Simulation summary

* Y2Ru6Al3B [P-6m2]: DFT (PBEsol) mean atomic volume 15.8 Å³/atom
* MnAu$_6$Ag$_2$ [C2/m]: DFT-LDA (remark: doubtful: it includes the strain energy of another functional's geometry) heat of formation 0.03 eV per atom
* YbPt [Pm$\bar{3}$m]: r2SCAN meta-GGA (remark: doubtful) unit cell dimension a 3.440 angstrom, average nearest-neighbor distance ⟨d$_{NN}$⟩ 2.979 angstrom
* VNi2Si2 [I4/mmm]: DFT (PBEsol) total magnetic moment per atom 0.19 μB per atom
* K2BaIrO4 [I-4m2], +2% biaxial strain in the (001) plane, other dimensions held: MACE-MPA-0 (machine-learned potential) energy difference ΔE with respect to the unstrained lattice 6.565 meV/atom, mean in-plane stress σ$_∥$ (positive = tensile) 2.747 GPa
* Co$_7$Rh [Imm2]: DFT (PBEsol) volumetric mass density 9.829 g/cm^3, average nearest-neighbor distance ⟨d$_{NN}$⟩ 2.439 angstrom, unit cell dimension a 2.513 angstrom, lattice constant b 16.07 angstrom, lattice parameter c 4.313 angstrom, Rh-site bond length averaged over the 12 nearest neighbours 2.512 angstrom
* BaYCu2Sn2 [P-3m1], on the lattice of BaYCu2Pb2: HSE06 hybrid DFT calculated VBM–CBM gap 0.00 eV
* TiAlRu [Pmma]: SCAN+rVV10 electronic density of states near the Fermi level (within about 0.4 eV) 0.607 states/eV per atom
* CsK$_2$InBr$_4$ [I4/mmm], at 2 GPa: HSE06 hybrid DFT unit cell dimension a 6.645 angstrom, lattice parameter c 13.23 angstrom, volumetric mass density 3.671 g/cm^3, average nearest-neighbor distance ⟨d$_{NN}$⟩ 3.256 angstrom, minimum first-shell distance around K 3.307 angstrom, distance from potassium to the furthest atom in its first coordination sphere 3.326 angstrom
* Li$_2$C$_2$N$_2$SeS [P1], P1 order with 56% unlike pairs: r²SCANh (remark: doubtful: it includes the strain energy of another functional's geometry) relative energy vs. Pm ordering -0.293 meV/atom
* CuAsS [Pbcn]: DFT (PBEsol) heat of formation -0.19 eV per atom [experiment: CuAsS (Pnma): formation enthalpy = -64.11 kJ/mol (298 K, EMF with Cu+ solid electrolyte)]
* NbWMoTe$_6$ [P3m1]: rVV10 K$_0$ 40 GPa
* Au2Br4KRb5 [C2/m, #12]: DFT (PBEsol) (remark: doubtful) direction-averaged hole mass m$_h$ (harmonic mean) 2.457 m0
* CSi$_5$ [P2/c]: HSE06 hybrid DFT calculated min. direct gap 0.341 eV
* ZnGe2O5 [C2/c]: GAM calculated VBM–CBM gap 2.09 eV
* chalcopyrite ZnSnAs2 [I-42d], +2.4% uniaxial strain along [110]: DFT (PBEsol) (remark: doubtful: the gap is so narrow that the bands may be crossed or inverted) calculated VBM–CBM gap 0.02 eV [experiment: unstrained ZnSnAs2 (I-42d): band gap = 0.59 eV (single crystal)]
* HfZr$_2$S$_5$Te [P1], +2% biaxial strain in the (001) plane: CHGNet 0.3.0+D3(BJ) (machine-learned potential) energy difference ΔE with respect to the unstrained lattice 3.335 meV/atom, mean in-plane stress σ$_∥$ (positive = tensile) 1.116 GPa
* Cr$_2$RhCu [P4/mmm]: PET-OMat-S (machine-learned potential) Hill shear modulus 96.98 GPa, VRH-averaged elastic modulus E 254.2 GPa, frequency of the highest optical mode at Γ in the computed cell 272.0 1/cm, Voigt-Reuss-Hill Poisson ratio ν$_{VRH}$ 0.311
* MgIn2Te4 [I422], at 4 GPa: HSEsol calculated VBM–CBM gap 0.00 eV
* In$_2$Ga$_5$As$_6$Sb [R3m]: DFT (PBEsol) heat of formation -0.22 eV per atom
* Sc$_3$Au$_4$ [I4/mmm], on the lattice of Sc3Cu4: DFT (PBEsol) electronic density of states near the Fermi level (within about 0.2 eV) 0.917 states/eV per atom, Hill shear modulus 64.50 GPa, VRH-averaged elastic modulus E 174.6 GPa, elastic modulus C$_{11}$ 241.3 GPa, elastic modulus C$_{12}$ 202.0 GPa, elastic modulus C$_{13}$ 167.5 GPa
* Al$_7$As$_4$Sb$_3$ [R3]: HSE06 hybrid DFT calculated min. direct gap 2.388 eV, direction-averaged hole mass m$_h$ (harmonic mean) 0.238 m0
* Rh$_6$CoNiAl$_8$ [I4/mmm], +3% biaxial strain in the (001) plane, other dimensions held: r2SCAN meta-GGA average nearest-neighbor distance ⟨d$_{NN}$⟩ 2.593 angstrom, minimum first-shell distance around Ni 2.549 angstrom, distance from nickel to the furthest atom in its first coordination sphere 2.549 angstrom
* AuPbBi [Fddd]: r2SCAN meta-GGA electronic density of states near the Fermi level (within about 0.4 eV) 0.407 states/eV per atom